With rev-vdW-DF2, we obtain for TaP (space group P6̄2m, #189) a volume of 17.9 Å³/atom.
Calculations on InAl₂ (space group P3̄m1, #164) (-1% biaxial strain in the (0001) plane) with WC yield a volume of 19.5 Å³/atom.
Calculations on La₂Sc₂In₂O (space group I4/mmm, #139) with PBEsol yield a volume of 23.8 Å³/atom.
With MACE-MPA-0 (machine-learned potential), we obtain for Ca2Y3TiO8 (space group Cm) a volume of 13.6 Å³/atom.
Calculations on NiFe₃O₆ (space group Cmmm, #65) (-1.5% uniaxial strain along [001]) with PBEsol (remark: doubtful) yield a volume of 9.3 Å³/atom.
Calculations on InCrO2 (space group C2/m) (-1.5% biaxial strain in the (010) plane) with PET-OMat-S (machine-learned potential) yield a volume of 13.1 Å³/atom.
Calculations on Cu₂ZnGeSe₄ (space group Pmn2₁, #31) (-0.8% biaxial strain in the (100) plane) with vdW-DF2 yield a volume of 24.8 Å³/atom. As measured, unstrained Cu2ZnGeSe4 (I-42m) has a volume of 21.73 Å³/atom (diffraction).
Calculations on LaPd2 (space group Fd-3m) with PET-OMat-S (machine-learned potential) yield a volume of 20.4 Å³/atom.
Calculations on Hf3Sc3Ru4Ir2 (space group P4/mmm) with r2SCAN yield a volume of 16.7 Å³/atom.
Calculations on Ca₃Cu₂Cd₂P₄ (space group P3̄m1, #164) with PBEsol yield a volume of 19.5 Å³/atom.
With PBEsol, we obtain for Pb₃ZrTi₂O₉ (space group Pm, #6) (+0.8% uniaxial strain along [001]) a volume of 13.2 Å³/atom.
With PBEsol, we obtain for Fe7Pd9 (space group I4/mmm) (remark: not the ground state) a volume of 13.4 Å³/atom.
With PBEsol, we obtain for ordered Mg₀.₄Hg₀.₂Zn₀.₄Te (space group I4̄m2, #119) a volume of 31.4 Å³/atom.
Calculations on La₂Se₂HF (space group P6̄m2, #187) with PBEsol yield a volume of 19.7 Å³/atom.
Calculations on ordered AgBiSe₀.₅S₂.₅ (space group Cm, #8) (at 3 GPa) with r2SCAN yield a volume of 23.9 Å³/atom.
With PBEsol, we obtain for Ag₇Ni₂ (space group I4/mmm, #139) (started as Immm) a volume of 15.2 Å³/atom.
Calculations on LaPtAlGe (space group Cmcm, #63) (+2% uniaxial strain along [010]) with PBEsol yield a volume of 20.7 Å³/atom.
With PBEsol, we obtain for Mo₇Ni (space group P2/m, #10) a volume of 14.8 Å³/atom.
With PET-OMat-S (machine-learned potential), we obtain for CdTiN₂ (space group Pna2₁, #33) a volume of 14.3 Å³/atom.
With LDA, we obtain for MnTe (space group P6₃/mmc, #194) (+2% biaxial strain in the (0001) plane) a volume of 22.0 Å³/atom. As measured, unstrained MnTe (P63/mmc) has a volume of 24.89 Å³/atom (diffraction).
Calculations on AuAgSn₄ (space group Fd3̄m, #227) with PET-OMat-S (machine-learned potential) yield a volume of 26.1 Å³/atom.
Calculations on KIn₃As₂Se₂ (space group P4̄m2, #115) with PET-MAD-S 1.6 (machine-learned potential) yield a volume of 31.8 Å³/atom.
With PBEsol, we obtain for ordered Hf₀.₇₅Ti₀.₂₅O₂ (space group P4̄m2, #115) a volume of 10.6 Å³/atom.
With r2SCAN, we obtain for Sr₂CdAl₇ (space group P4̄m2, #115) a volume of 22.6 Å³/atom.
Calculations on CrCo₂ (space group Cmcm, #63) (+2% biaxial strain in the (001) plane) with PBEsol yield a volume of 10.5 Å³/atom.
With r2SCAN, we obtain for Na₅H₄F (space group R3̄m, #166) (+0.5% biaxial strain in the (0001) plane) a volume of 13.3 Å³/atom.
With MACE-MPA-0 (machine-learned potential), we obtain for Ti₃Ru₅Al₄ (space group Pmm2, #25) a volume of 14.3 Å³/atom.
With r2SCAN, we obtain for HfTaZr (space group Imma) a volume of 21.5 Å³/atom.
Calculations on cubic perovskite CaVO₃ with PBEsol (remark: doubtful) yield a volume of 10.6 Å³/atom.
Calculations on HfVPt₂S₈ (space group P2/m, #10) with rev-vdW-DF2 yield a volume of 19.3 Å³/atom.
Calculations on Ba₃V₂O₇ (space group I4/mmm, #139) (no spin) with PBEsol yield a volume of 13.3 Å³/atom.
With rev-vdW-DF2, we obtain for GeP₄S₇ (space group P3̄m1, #164) a volume of 18.4 Å³/atom.